Computed values

1. Hf-Pt compound Hf3Pt5 in Pbam: r2SCAN enthalpy of formation -1.11 eV per atom
2. BiAsSb2S3Te3 in Pm: rev-vdW-DF2 median energy of optical transitions 1.719 eV
3. Rh-Al compound Rh5Al3 in Cmmm, +2% biaxial strain in the (010) plane: r2SCAN+SOC calculated E_gap 0.00 eV
4. barium zinc oxide Ba3ZnO4 in R-3c: AM05 volume per atom 18.5 Å^3/atom
5. MgScAlHfO6 in R3: r2SCAN volume per atom 10.7 Å^3/atom
6. Ag4Bi3SbO4S4 in I4mm: SevenNet-0 (machine-learned potential) volume per atom 18.1 Å^3/atom
7. zirconium titanium germanide Zr2TiGe2 in P4/mbm: optB86b-vdW (remark: doubtful: it includes the strain energy of another functional's geometry) enthalpy of formation -0.80 eV per atom
8. Ni7Mg in Fm-3m, -0.5% biaxial strain in the (001) plane: PBEsol strain-induced change in total energy 0.405 meV per atom, mean in-plane stress (negative in compression) -1.131 GPa
9. A15 Zr3Au in Pm-3n: PBEsol density of states N(E) averaged over approximately E_F ± 0.2 eV 1.071 states/eV per atom
10. Pd5Ni2Si2Ge2 in P3m1: revTPSS density of states N(E) averaged over approximately E_F ± 0.4 eV 0.370 states/eV per atom
11. GaSCl in Amm2, +0.75% biaxial strain in the (001) plane: r2SCAN+D3(BJ) hole effective mass m_h* harmonically averaged over directions 1.696 m₀, strain-induced change in total energy 0.486 meV per atom, mean in-plane stress (negative in compression) 0.582 GPa
12. Pt-Ti compound PtTi in R-3m: PET-OMAD-S (machine-learned potential) volume per atom 15.2 Å^3/atom; vs experiment: PtTi (Pm-3m): volume 16.26 Å³/atom (diffraction)
13. Te3Se4 in C2/m, at 3 GPa: vdW-DF3-opt2 density of states N(E) averaged over approximately E_F ± 0.2 eV 0.306 states/eV per atom
14. Mg-Sc-Hf-Zr compound Mg4Sc6HfZr in I4/mmm, +2% biaxial strain in the (001) plane, other dimensions held: PBEsol density of states N(E) averaged over approximately E_F ± 0.4 eV 1.153 states/eV per atom, strain-induced change in total energy 6.913 meV per atom, mean in-plane stress (negative in compression) 2.384 GPa
15. Mn-Ir compound Mn5Ir in Amm2: SevenNet-0 (machine-learned potential) (remark: doubtful: it relaxed to a cell whose proportions differ from the given one's by over 8%; without LO-TO splitting) highest-frequency Γ mode without LO–TO splitting 302 cm-1
16. CrSbBi in C2/m: TM (remark: doubtful: it includes the strain energy of another functional's geometry) enthalpy of formation 0.12 eV per atom